Calculated properties

According to PET-MAD-S 1.6 (machine-learned potential), WMo2N3 [P-6m2, No. 187] (remark: without LO-TO splitting) has a top zone-centre optical mode of 606 cm-1.
According to GGA-PBEsol, AlSb (aluminum antimonide) ((111) biaxial strain, ε∥ = +2.4%, ε⊥ = 0) has a hole effective mass mh* harmonically averaged over directions of 0.151 m_0, a strain energy per atom of 13.00 meV atom⁻¹ and an average in-plane stress (tensile positive) of 2.845 GPa. As measured, unstrained AlSb (F-43m) has a hole mass of 0.4 m_e (mean value).
At the PET-OMat-S (machine-learned potential) level, MnCo2 [P-3m1, No. 164] shows a lowest optical phonon frequency at Γ (imaginary shown as negative) of 141.0 cm-1.
At the PBE+U level, Cs2RbMn3F9 [P6_3/mmc, No. 194] shows a V/N of 17 Å^3/atom.
According to GFN1-xTB (tight binding), a freestanding sheet of PtZrTiS6 (in-plane εxx = εyy = +3%) (remark: doubtful) has an effective mass of electrons of 3.37 m_0.
According to LDA, MgZn3Se4 [P3m1, No. 156] (+4.5% biaxial strain parallel to (0001)) has a V/N of 24 Å^3/atom.
According to r²SCAN, Na3Fe2ZnF9 [P4/mmm, No. 123] has a net magnetic moment μ of 0.0 μB/atom.
At the GGA-PBEsol level, CaBe2CS [P3m1, No. 156] (+1.2% biaxial strain parallel to (0001)) shows a computed Eg (direct) of 2.288 eV.
According to GGA-PBE, YMg2 [Fd-3m, No. 227] has a computed electronic band gap of 0.0 eV.
At the GGA-PBE level, Hf2Al3C4 [P6_3/mmc, No. 194] shows a D_calc of 7.546 g cm⁻³, a mean distance to the closest neighbouring atom of 2.106 Å, a unit cell dimension a of 3.337 Å, a c-axis lattice parameter of 22.17 Å and an avg. NN distance at the Hf site (6 neighbors) of 2.387 Å.
At the GGA-PBEsol level, TaHf3Si3Ge [Pm, No. 6] (remark: doubtful: the cells may differ in a second way, such as a distortion that only some of them made, so their differences needn't come from the stated change) shows an E_f of -0.7 eV atom⁻¹.
According to rigid-ion Morse (force field), ZnO (zinc oxide) [P4_2/mnm, No. 136] has a V/N of 12 Å^3/atom. As measured, ZnO (P63mc) has a volume of 11.80 Å³/atom (diffraction).
According to PET-OMat-S (machine-learned potential), RbCuInN2 [P-4m2, No. 115] (remark: without LO-TO splitting) has a top zone-centre optical mode of 516 cm-1.
According to LDA, NaBiS2 [I41/amd] (+2.4% uniaxial strain along [100]) has a strain energy per atom of 5.395 meV atom⁻¹ and a longitudinal stress in uniaxial tension (+) or compression (−) of 3.214 GPa.
At the SCAN level, MgNiCr4O8 [F-43m, No. 216] shows a net magnetic moment μ of 1.0 μB/atom.
According to GGA-PBE, MnS (manganese(II) sulfide) [P6_3/mmc, No. 194] (at 5 gigapascals) has a near-Fermi-level density of states (DOS, window half-width ≈ 0.2 eV) of 0.417 states/eV per atom and a highest spin magnetic moment among all atomic sites of 2.438 μB. As measured, MnS (α, Fm-3m) at ambient pressure has an ordered moment of 5 μB (for Mn, low temperature, neutron diffraction).
According to GGA-PBE, Zn4SeTe3 [I-42m] has a computed Eg (direct) of 1.155 eV.
At the MACE-MPA-0 (machine-learned potential) level, Ge3Si3N8 [C2, No. 5] ((001) biaxial strain, ε∥ = +3%, ε⊥ = 0) shows a strain energy per atom of 28.67 meV atom⁻¹ and an average in-plane stress (tensile positive) of 13.22 GPa.
At the MACE-MPA-0 (machine-learned potential) level, hcp Ni [P63/mmc] (+1.6% uniaxial strain along [1-100]) shows a strain energy per atom of 2.000 meV atom⁻¹ and a longitudinal stress in uniaxial tension (+) or compression (−) of 3.668 GPa.
At the PBE+U level, Rb2SrV2O7 [I4/mmm, No. 139] shows a highest spin magnetic moment among all atomic sites of 0.000 μB.
At the GGA-PBE level, ZrNb7N8 [C2/m, No. 12] (+1% biaxial strain parallel to (010)) shows a near-Fermi-level density of states (DOS, window half-width ≈ 0.4 eV) of 0.384 states/eV per atom, a strain energy per atom of 3.212 meV atom⁻¹ and an average in-plane stress (tensile positive) of 4.707 GPa.
At the HSE06 level, SnGeTe2 [R-3m] shows a computed electronic band gap of 0.3 eV.
At the RPBE level, BaPtSi3 [I4mm, No. 107] (uniaxially strained by -1.5% along [001]) shows a V/N of 20 Å^3/atom.
According to PET-OMAD-S (machine-learned potential), MgScAlO4 [R3m, No. 160] (at 8 gigapascals) has a V/N of 10 Å^3/atom.